Compound & Symmetry & System & lab value & Functional & Remark & Volume [Å³ per atom] \\
\hline
BaCa3Zn4Ge4 & C2/m & - & - & DFT (PBEsol) & - & 22 \\
CuC₂NH₂Br & P1̄, No. 2 & +1.2% biaxial strain in the (010) plane & unstrained CuC2NH2Br (P-1): volume 13.89 Å³/atom (120 K, diffraction) & rVV10 & - & 14 \\
Ba₂SrPbTe₃S & Pm, No. 6 & - & - & DFT (PBEsol) & - & 36 \\
intermetallic Ni₃Ag & Pm3̄m, No. 221 & - & - & DFT (PBEsol) & - & 12 \\
Ca3MgCdAl & I4/mmm & - & - & PET-MAD-S 1.6 (machine-learned potential) & - & 28 \\
intermetallic TaMn₂Ga & P4/mmm, No. 123 & - & - & DFT (r2SCAN) & - & 14 \\
Ti2Co & I4/mcm & - & Ti2Co (Fd-3m): volume 12.70 Å³/atom (diffraction) & EAM (force field) & doubtful: it relaxed to a cell whose proportions differ from the given one's by over 8% & 16 \\
gold chromium oxide Au₂CrO₂ & P3̄m1, No. 164 & - & - & DFT (r2SCAN) & - & 13 \\
NaLaSSe & R3m, No. 160 & - & - & r2SCANh & - & 27 \\
AlSiTe₃ & P3̄1m, No. 162 & - & - & r2SCAN+rVV10 & - & 29 \\
intermetallic MoRh₂Cu & I4/mmm, No. 139 & - & - & r2SCAN+SOC & - & 14 \\
SrCu2Te2 & P-3m1 & - & - & DFT (PBEsol) & - & 25 \\
ordered Cd₀.₂₅Hg₀.₇₅Te & R3m, No. 160 & at 1 GPa & - & r2SCAN+D3(BJ)-ATM & - & 34 \\
intermetallic Ti₂Ru₃Sn & P3̄m1, No. 164 & - & - & DFT (r2SCAN) & - & 15 \\
calcium silver telluride CaAg₂Te₂ & P3̄m1, No. 164 & - & - & DFT (PBEsol) & - & 26 \\
L12 HfPt3 & Pm-3m & -1.5% biaxial strain in the (001) plane & unstrained HfPt3 (P63/mmc): volume 15.83 Å³/atom (diffraction) & SG4 & - & 15 \\
CuAl₃Sb₂Te₂ & P4̄m2, No. 115 & - & - & rev-vdW-DF2 & - & 29 \\
calcium yttrium scandium selenide Ca₄YScSe₆ & C2/m, No. 12 & - & - & hybrid DFT (HSE06) & - & 24 \\
RbAlPH & P6₃mc, No. 186 & - & - & optPBE-vdW & - & 22 \\
W2Mo2Si7Ge & I4mm & - & - & DFT (r2SCAN) & - & 14 \\
marcasite-type RuAs₂ & Pnnm, No. 58 & +2% uniaxial strain along [001] & unstrained RuAs2 (Pnnm): volume 16.61 Å³/atom (diffraction) & DFT (PBEsol) & - & 17 \\
1T-NbSe₂ & P3̄m1, No. 164 & -0.75% uniaxial strain along [1-100] & unstrained NbSe2 (P-6m2): volume 21.56 Å³/atom (diffraction) & rVV10 & - & 23 \\
Ag₂HgGeS₂Se₂ & Fmm2, No. 42 & - & - & B1WC & - & 24 \\
Ti2HfNi & P4/mmm & - & - & hybrid DFT (HSE06) & - & 16 \\
ordered In₀.₂₅Ga₀.₂₅Al₀.₅P & Cm, No. 8 & - & - & MACE-MPA-0+D3(BJ) (machine-learned potential) & - & 22 \\
indium gallium telluride InGaTe₃ & Cmc2₁, No. 36 & - & - & DFT-LDA & - & 30 \\
cadmium zirconium oxide CdZrO₃ & Pnma, No. 62 & - & - & r2SCAN+D3(BJ)-ATM & - & 13 \\
niobium zirconium titanium nitride NbZr₄TiN₆ & P4mm, No. 99 & - & - & r2SCAN+D3(BJ)-ATM & - & 11 \\
ordered Cs₀.₅Rb₀.₅Ga₀.₅In₀.₅O₂ & P2/m, No. 10 & - & - & DFT (r2SCAN) & - & 15 \\
SrZrSi₂O₇ & C2, No. 5 & - & SrZrSi2O7 (P21/c): volume 13.28 Å³/atom (295 K, diffraction) & vdW-DF3-opt2 & - & 13 \\
ScHOSe & P2₁/m, No. 11 & - & - & MACE-MPA-0 (machine-learned potential) & - & 15 \\
MoCu2 & P4/mmm & - & - & DFT (r2SCAN) & - & 17 \\